Calculated properties

[r²SCAN+U] BCoHO9P2Pb in No. 2: calculated E_g^dir = 3.84 eV, bandgap calculated with spin–orbit coupling (SOC) = 3.79 eV
[r²SCAN+U] Mn4Ta2O9 in Cc: maximum spin moment within an atomic sphere = 4.17 μ_B, avg. spin splitting (VBM − 1 eV to VBM) = 0.022 eV, average spin splitting within 1 eV above the conduction band minimum = 0.025 eV, altermagnetic stabilisation energy, min E_other − min E_AM = 1.0 meV per magnetic atom [measured: Mn4Ta2O9 (trigonal corundum-derived, P-3c1): ordered moment = 4.8 μB (for Mn, 1 K, powder neutron diffraction)]